Computed values

With DFT-PBE, we obtain for trigonal CaMg2Bi2 (P-3m1) (in the unit cell of CaMg2Sb2) a bulk modulus K of 45 GPa. As measured, unstrained CaMg2Bi2 (P-3m1) has a bulk modulus of 37 GPa (synchrotron XRD in a diamond anvil cell).
With EAM (force field), we obtain for B2 CoFe a bulk modulus K of 188 GPa. Measurements on it find a bulk modulus of 188 GPa (300 K).
With DFT-PBEsol, we obtain for InAlN2 (P3m1) a bulk modulus K of 162 GPa.
With DFT-PBEsol, we obtain for orthorhombic Fe2Co3Pd3 (Fmmm) a bulk modulus K of 207 GPa.
With PET-OMAD-S (machine-learned potential), we obtain for monoclinic ordered In0.5Sc0.5N (Cm) a bulk modulus K of 132 GPa.
Calculations on trigonal LaYLu2O6 (P-3m1) with MACE-MPA-0 (machine-learned potential) yield a bulk modulus K of 139 GPa.
Calculations on monoclinic NbWMo2 (P2/m) with PET-OMat-S (machine-learned potential) yield a bulk modulus K of 243 GPa.
Calculations on trigonal ordered Si0.5Sn0.5 (P-3m1) with GFN1-xTB (tight binding) yield a bulk modulus K of 56 GPa.
With PET-MAD-S 1.6 (machine-learned potential), we obtain for trigonal SnGeSi4 (P3m1) a bulk modulus K of 73 GPa.
With DFT-PBEsol, we obtain for orthorhombic ZrSnO4 (Cmmm) a bulk modulus K of 199 GPa.
With PET-MAD-S 1.6 (machine-learned potential), we obtain for Ga4AlBi5 (I-4) a bulk modulus K of 41 GPa.
Calculations on hexagonal ZrMo2N3 (P6322) with DFT (LDA) yield a bulk modulus K of 344 GPa.
With PET-OMat-S (machine-learned potential), we obtain for rhombohedral Fe3In2 (R-3m) a bulk modulus K of 86 GPa.
Calculations on cubic TiMoCo4 (F-43m) with MACE-MPA-0 (machine-learned potential) yield a bulk modulus K of 175 GPa.
Calculations on cubic CuSrH3 (Pm-3m) with PET-OMat-S (machine-learned potential) yield a bulk modulus K of 66 GPa.
With MACE-MPA-0 (machine-learned potential), we obtain for trigonal CoFeNi (P3m1) a bulk modulus K of 163 GPa. As measured, CoFeNi (alloy, Fm-3m) has a bulk modulus of 177 GPa (from single-crystal sound velocities).
With Stillinger-Weber (force field), we obtain for trigonal Cd4Hg2SeS5 (P3m1) a bulk modulus K of 62 GPa.
Calculations on monoclinic Pt2Ni2GeSi3 (Pm) with PET-OMat-S (machine-learned potential) yield a bulk modulus K of 160 GPa.
Calculations on zinc-blende Sn0.5Ge0.5 with SevenNet-l3i5 (machine-learned potential) yield a bulk modulus K of 55 GPa.
Calculations on rhombohedral NaCu3O2 (R-3m) with DFT-PBEsol yield a bulk modulus K of 75 GPa.
With SevenNet-0 (machine-learned potential), we obtain for CuZnO2 (P-4m2) a bulk modulus K of 136 GPa.
Calculations on cubic TlCaCl3 (Pm-3m) with DFT-PBE yield a bulk modulus K of 25 GPa.
Calculations on tetragonal Mn3Co3Ni2N2 (P4mm) with PET-OMat-S (machine-learned potential) yield a bulk modulus K of 144 GPa.
Calculations on cubic YSn3 with DFT (r2SCAN) yield a bulk modulus K of 63 GPa.